First-principles data

- ordered CdTe0.8S0.2 [I-4]: r2SCAN+rVV10 K_0 46 GPa
- Al2 Mn1 Ni1 [P4/mmm]: DFT-r2SCAN K_0 112 GPa
- Mg8Mn3O11 [R-3m]: r2SCAN+U K_0 164 GPa
- Ga3 Hf10 Sb3 [Fmm2]: DFT-r2SCAN K_0 129 GPa
- Pb2Pa2O7 [Cc]: DFT-r2SCAN K_0 74 GPa
- Bi6 O12 Sb1 [R-3]: DFT-r2SCAN K_0 89 GPa
- Sc2 Sr1 Te4 [Pnma]: r2SCAN+rVV10 K_0 49 GPa
- τ-manganese aluminum [P4/mmm]: DFT-r2SCAN K_0 97 GPa
- Os1 Ta3 W2 [Cmmm]: DFT-r2SCAN K_0 277 GPa
- K1 Li1 S1 [P4/nmm]: r2SCAN+rVV10 K_0 32 GPa
- Fe6 Ge4 Zr1 [R-3m]: DFT-r2SCAN K_0 148 GPa
- scheelite-type silver(I) perrhenate: r2SCAN+rVV10 K_0 56 GPa [experiment: bulk modulus 31 GPa]
- Ag1 Al1 Se4 Sn1 [I-4]: r2SCAN+rVV10 K_0 35 GPa
- C8 Hf7 Ta1 [Fm-3m]: DFT-r2SCAN K_0 258 GPa
- C2 Ti1 V1 [R-3m]: DFT (LDA) K_0 315 GPa
- Hg5 Lu1 [Cmmm]: DFT-r2SCAN K_0 57 GPa
- titanium(IV) oxide-II [Pbcn]: r2SCAN+rVV10 K_0 233 GPa [experiment: bulk modulus 206 GPa (quasi-hydrostatic compression in a laser-heated diamond anvil cell)]
- Bi1 Li1 Sr1 [Pnma]: DFT-r2SCAN K_0 32 GPa
- magnesium metasilicate [C2/c]: DFT-r2SCAN K_0 107 GPa [experiment: MgSiO3 (orthorhombic perovskite, Pnma): bulk modulus 245 GPa (Brillouin spectroscopy)]
- Ru3 Y1 Zr2 [P4/mmm]: DFT-r2SCAN K_0 164 GPa
- GeSi2S6 [I-42d]: r2SCAN+rVV10 K_0 31 GPa
- sodium aluminum dioxide [Pna2_1]: DFT-r2SCAN K_0 88 GPa
- Cu1 Nb1 O3 [C2/m]: r2SCAN+rVV10 K_0 53 GPa
- NiPdSb6 [C2/m]: r2SCAN+rVV10 K_0 81 GPa
- Ga4 Ni3 Rh1 [R3]: DFT-r2SCAN K_0 170 GPa
- Ni3 O8 Sn1 Zn2 [C2/m]: DFT-r2SCAN K_0 180 GPa
- Ge2 Ir2 Sr1 [I4/mmm]: DFT-PBEsol K_0 113 GPa
- Sc3ZrO [Cm]: r2SCAN+rVV10 K_0 92 GPa
- Cu6 Li1 Zn3 [P2_1/m]: DFT-r2SCAN K_0 118 GPa
- C1 Fe2 Ga2 Y2 [C2/m]: DFT-PBEsol K_0 113 GPa
- Mo1 N4 Sr3 [C2/c]: DFT-r2SCAN K_0 74 GPa
- Cu3 Zr4 [I4/mmm]: DFT-r2SCAN K_0 119 GPa